Formula & Symmetry & System & Theory & Remark & Result & measured \\
\hline
K3AuO & Pm-3m & -0.5% biaxial strain in the (001) plane & PBE0@PBE & - & theoretical E$_g$ (direct) 2.645 eV & - \\
α′-Ag3In & Pm-3m & - & GGA-PBEsol & - & mean Fermi speed 12.21 10⁵ m/s; Voigt–Reuss–Hill shear modulus 26.93 GPa; Hill-averaged Young's modulus 74.35 GPa; elastic constant C$_{11}$ 119.5 GPa; elastic constant C$_{12}$ 95.50 GPa; elastic constant C$_{44}$ 45.88 GPa & Ag3In (alloy, P63/mmc): Young's modulus = 82.3 GPa (303 K, nanoindentation) \\
rock-salt silver chloride & - & - & GGA-PBE & - & incompressibility 45 GPa & bulk modulus = 43.41 GPa (rock salt, 295 K, adiabatic, from single-crystal elastic constants, ultrasonic pulse) \\
Cd4Se3S & P-43m & - & GGA-PBEsol & - & D$_{calc}$ 5.455 g/cc; mean NN distance 2.577 Å; a-axis lattice constant 6.025 Å; average bond length from S to its 4 closest atoms 2.545 Å; average bond length from Se to its 4 closest atoms 2.631 Å & - \\
rock-salt NaCl & Fm-3m & - & GGA-PBEsol & - & theoretical bandgap energy 5.0 eV & band gap = 8.5 eV (NaCl structure, approximate value) \\
Hf$_2$Al & I4/mcm & - & WC & - & near-Fermi-level density of states (DOS, window half-width ≈ 0.2 eV) 1.015 states/eV per atom & - \\
cubic perovskite cesium calcium fluoride & - & under 4 GPa & PET-OMat-S (machine-learned potential) & - & V/N 18 Å3/atom & - \\
PdF$_3$ (palladium trifluoride) & R$\bar{3}$c & - & GGA-PBEsol & - & theoretical bandgap energy 0.0 eV & - \\
A15 Ta3Si & Pm-3n & - & GGA-PBEsol & - & near-Fermi-level density of states (DOS, window half-width ≈ 0.2 eV) 1.045 states/eV per atom & - \\
Na$_2$Te (sodium telluride) & Fm$\bar{3}$m & -1.6% [110] uniaxial strain & SCAN & - & energy difference ΔE with respect to the unstrained lattice 0.895 meV per atom; uniaxial stress (+ tensile, − compressive) -0.460 GPa & - \\
L12 scandium trialuminide & - & - & GGA-PBEsol & - & near-Fermi-level density of states (DOS, window half-width ≈ 0.2 eV) 0.329 states/eV per atom; mean Fermi speed 7.151 10⁵ m/s; free-carrier plasma energy averaged over all directions 5.750 eV; direction-averaged ρλ 13.15 10⁻¹⁶ Ω m² & - \\
MoSiAs & P4/nmm & - & GGA-PBEsol & - & V/N 15 Å3/atom & - \\
antifluorite potassium telluride & - & +1% [001] uniaxial strain & r²SCAN & doubtful & orientationally averaged effective hole mass (harmonic average) 2.670 m0 & - \\
B1 zirconium nitride & - & under 8 GPa & GGA-PBEsol & - & V/N 11 Å3/atom & ZrN (Fm-3m) at ambient pressure: volume = 11.99 Å³/atom (diffraction) \\
GeSi3 & Fmm2 & - & GGA-PBEsol & - & V/N 22 Å3/atom & - \\
GeSi7 & I-42m & - & PBE0@PBE & - & theoretical E$_g$ (direct) 1.827 eV & - \\
rhombohedral BTO & - & - & HSE & - & theoretical E$_g$ (direct) 3.952 eV & BaTiO3 (P4mm): smallest direct gap = 3.05 eV (298 K, optical absorption) \\
hexagonal tantalum diboride & - & - & DFT-LDA & - & V/N 9 Å3/atom & volume = 8.90 Å³/atom (diffraction) \\
rock-salt CaS & Fm-3m & at 1 GPa & PBE+D3(BJ) & - & theoretical E$_g$ (direct) 3.076 eV & CaS (Fm-3m) at ambient pressure: smallest direct gap = 5.3 eV \\
B2 NiAl & Pm-3m & - & PW91 & - & near-Fermi-level density of states (DOS, window half-width ≈ 0.2 eV) 0.412 states/eV per atom; mean Fermi speed 7.250 10⁵ m/s & - \\
TiSnC2 & P-4m2 & - & GGA-PBEsol & doubtful & c-axis lattice thermal conductivity at 300 K 38.04 W/m-K & - \\
In3BN4 & R-3m & - & LAK & - & orientationally averaged effective hole mass (harmonic average) 0.602 m0 & - \\
ScAl3N4 & P3m1 & - & GGA-PBEsol & - & E$_{form}$ -1.5 eV atom⁻¹ & - \\
ordered Si$_{0.5}$Ge$_{0.5}$ & P$\bar{6}$m2 & - & BLYP & - & theoretical E$_g$ (direct) 0.408 eV & - \\